{"compound": "rhombohedral GaAlO3", "space_group": "R3m", "system": "atomically thin sheet, 1-layer-thick film", "method": "LDA+SOC", "computed bandgap energy [eV]": 1.49, "measured": "GaAlO3 (alloy, R-3c): band gap 6.45 eV (film, XPS energy-loss onset)"}
{"compound": "tetragonal anhydrous lithium hydroxide (LiOH)", "space_group": "P4/nmm", "system": "atomically thin sheet, 1-layer-thick film", "method": "PBE+D3(BJ)", "heat of formation [eV atom⁻¹]": -1.55}
{"compound": "monoclinic InGaAlBSb4", "space_group": "Cm", "system": "Si replacing Ga (Si_Ga), substitution level 1/4", "method": "SevenNet-0 (machine-learned potential)", "substitutional energy [eV]": 0.75}
{"compound": "(100) tetragonal Zr2Zn surface", "space_group": "I4/mmm", "system": "film thickness 8.2 Å", "method": "DFT-LDA", "remark": "doubtful: it includes the strain energy of another functional's geometry", "surface energy γ [J/m2]": 1.98}
{"compound": "orthorhombic PAsO4", "space_group": "Pnma", "system": "atomically thin sheet, 1-layer-thick film", "method": "DFT-LDA", "electron affinity [eV]": 4.71}
{"compound": "L12 ScIn3", "system": "neutral O interstitial (O_i), In-rich environment, 32 atoms per supercell", "method": "GGA-PBEsol", "E_form [eV]": -2.13}
{"compound": "trigonal HfSSe", "space_group": "P3m1", "system": "atomically thin sheet, 3 ML", "method": "HSE06@PBE", "computed bandgap energy [eV]": 1.40}
{"compound": "monoclinic Al4GeO8", "space_group": "C2/m", "method": "GGA-PBE", "shortest interatomic distance [Å]": 1.760}
{"compound": "(110) monoclinic Ni3Cd2Sn2 surface", "space_group": "C2/m", "system": "film thickness 8.0 Å", "method": "GGA-PBE", "mean nearest-neighbor separation [Å]": 2.528, "slab thickness between the outermost nuclei [Å]": 6.874, "shortest interatomic distance [Å]": 2.381}
{"compound": "(110) chalcopyrite silver gallium disulfide surface", "system": "film thickness 6.1 Å", "method": "r2SCAN meta-GGA", "VBM depth below vacuum [eV]": 6.17}
{"compound": "BaPbS2O6", "space_group": "P21/m", "method": "MS2", "remark": "doubtful: it includes the strain energy of another functional's geometry", "mixing energy relative to PbSO3 and BaSO3 in the Pnma structure [meV/atom]": 4.168}
{"compound": "MoTaS2Se2", "space_group": "P3m1", "system": "As substituting for S (next to 3 Ta), 1 in 8", "method": "PBE+D3(BJ)", "lattice parameter a [Å]": 3.291, "lattice parameter c [Å]": 12.38, "average nearest-neighbor distance at the 3-coordinate dopant site [Å]": 2.575, "volume change per atom [%]": 0.382}
{"compound": "zinc(II) fluoride (ZnF2)", "system": "film, in (001) orientation,, approximately 8 Å thick, with Cd on the outermost Zn sites", "method": "DFT-LDA", "VBM depth below vacuum [eV]": 6.94}
{"compound": "trigonal InGa3Se2S2", "space_group": "P3m1", "system": "neutral In-site vacancy (V_In), relative to the pure elements, supercell of 32 atoms", "method": "MACE-MPA-0+D3(BJ) (machine-learned potential)", "E_form [eV]": 2.26}
{"compound": "monoclinic W2TiSnS8", "space_group": "C2/m", "method": "GGA-PBEsol", "mean atomic volume [Å³/atom]": 19.9}
{"compound": "aluminium (Al)", "system": "film, in (111) orientation,, approximately 12 Å thick, with In on the outermost Al sites", "method": "GGA-PBE", "mean nearest-neighbor separation [Å]": 2.858, "geometric thickness (center to center of the outermost atoms) [Å]": 10.16, "nearest-neighbour separation between a substitutional atom and the host film [Å]": 3.201}